Calculated properties

According to WC, BaFeF$_4$ (Cmc2$_1$) (no spin) has a V/N of 13.8 Å³/atom. Experiment gives BaFeF4 (Cmc21) a volume of 15.33 Å³/atom (diffraction).